Net moment, by material and method

NdAuAl4Ge2 (R-3m): calculated: PBE 0.437 μB/atom | measured: 0.1762 μB (saturation moment per atom, single crystal, in a saturating field, along c, 1.8 K, magnetisation at 7 T)
UFe6Ga6 (Immm): calculated: r²SCAN 0.885 μB/atom | measured: 0.946 μB/atom (at 5 K, by magnetisation, on a single crystal); 0.9462 μB (saturation moment per atom, 5 K, magnetization along the easy a axis)
GdRu2Ge2 (I4/mmm): calculated: r²SCAN 1.444 μB/atom; PBEsol 1.416 μB/atom; LDA 1.407 μB/atom | measured: 1.4 μB (saturation moment per atom, in a saturating field, 2 K, vibrating-sample magnetometry)
HoCo3B2 (P6/mmm): calculated: HSE06 0.864 μB/atom; PBEsol 0.678 μB/atom; HISS 0.824 μB/atom | measured: 1.627 μB (saturation moment per atom, magnetization at 4.2 K up to 7 T)